Computed values

Mg5Cu3 (Cmmm, orthorhombic) | MACE-MPA-0 (machine-learned potential) | volume 17.2 Å³/atom
Mn3Si (Pm-3n) | MACE-MPA-0 (machine-learned potential) | volume 11.1 Å³/atom; vs measured: Mn3Si (Fm-3m): volume = 11.71 Å³/atom (diffraction)
L12 Fe3Ga, uniaxially strained by +2% along [110] | OFR2 | volume 11.8 Å³/atom; vs measured: unstrained Fe3Ga (Pm-3m): volume = 12.67 Å³/atom (diffraction)
Ba2DyBiO6 (Fm-3m, cubic), at p = 8 GPa | PBEsol | volume 15.0 Å³/atom; vs measured: Ba2DyBiO6 (Fm-3m) at ambient pressure: volume = 15.81 Å³/atom (diffraction)
Cu3Rh (P63/mmc) | PET-OMAD-S (machine-learned potential) | volume 12.0 Å³/atom
Ba4NiSbO8 (Cmmm, orthorhombic) | r²SCAN | volume 15.5 Å³/atom
tetradymite-type Bi2Te2Se, uniaxially strained by +1.5% along [1-100] | LDA | volume 31.3 Å³/atom
TaNbWMo (F-43m), +2.25% uniaxial strain along [001] | MS1 | volume 16.7 Å³/atom
SrLaCuS3 (Cmcm), +0.8% uniaxial strain along [010] | PET-OMAD-S (machine-learned potential) | volume 23.0 Å³/atom
BaCu4P2 (R-3m, rhombohedral), (0001) plane strained biaxially by -3% | PBEsol | volume 15.5 Å³/atom
LiRuS3 (R-3) | SevenNet-l3i5 (machine-learned potential) | volume 17.0 Å³/atom
Ta2C3 (Cmcm, orthorhombic) | r²SCAN | volume 10.2 Å³/atom
ScInTe3 (Cmc21, orthorhombic), uniaxially strained by -3% along [100] | MACE-MPA-0+D3(BJ) (machine-learned potential) | volume 31.8 Å³/atom
zirconium molybdate (P-3m1, trigonal), uniaxially strained by +2% along [1-100] | MACE-MPA-0+D3(BJ) (machine-learned potential) | volume 17.3 Å³/atom; vs measured: unstrained ZrMo2O8 (C2/c): volume = 13.00 Å³/atom (diffraction)
Sc6CN2 (C2/m, monoclinic) | HSE06 | volume 16.4 Å³/atom
lanthanum hafnate (C2/m, monoclinic) | r²SCAN | volume 17.9 Å³/atom
In4GaSb4As (I-4m2, tetragonal) | WC | volume 32.7 Å³/atom
ZrCdAl2 (P4/mmm, tetragonal) | PBEsol | volume 18.0 Å³/atom
titanium monosulfide (P-6m2, hexagonal) | GFN1-xTB (tight binding) | volume 15.6 Å³/atom; vs measured: TiS (R-3m): volume = 14.86 Å³/atom (diffraction)
Sn (C2/m) | vdW-DF2 | volume 44.4 Å³/atom; vs measured: Sn (I41/amd): volume = 27.06 Å³/atom (298 K, diffraction)
NbW4PtAl2 (Pm, monoclinic) | HSE06 | volume 15.6 Å³/atom
Nb3Mo2CrC2N4 (Cm) | r²SCAN | volume 10.3 Å³/atom
Au2HgGeS3Se (Cm, monoclinic) | PET-OMAD-S (machine-learned potential) | volume 22.7 Å³/atom
Si3C2Sn (P3m1, trigonal), (0001) plane strained biaxially by +1.5% | r²SCAN | volume 15.7 Å³/atom
Ag2Nb2SeS5 (Cm, monoclinic), at p = 3 GPa | PBEsol | volume 18.0 Å³/atom
SnHg2ZnTe4 (R3m) | vdW-DF2 | volume 41.1 Å³/atom
MnIr2 (C2/m, monoclinic) | MACE-MPA-0 (machine-learned potential) (remark: not the ground state) | volume 13.7 Å³/atom
La4Ni4Ge2AsP (Imm2), +1.6% uniaxial strain along [010] | r²SCAN | volume 20.7 Å³/atom
Ta2Nb7 (C2/m, monoclinic), at p = 6 GPa | HSE12s | volume 17.4 Å³/atom
TaNb2Co2Al7 (Cm, monoclinic), uniaxially strained by +0.75% along [010] | PET-OMat-S (machine-learned potential) | volume 15.2 Å³/atom
CrO2Cl2 (P21, monoclinic) | HSE06+D3 | volume 23.1 Å³/atom
Ta3Pt2Ni (P21/m, monoclinic) | HSE06 | volume 16.2 Å³/atom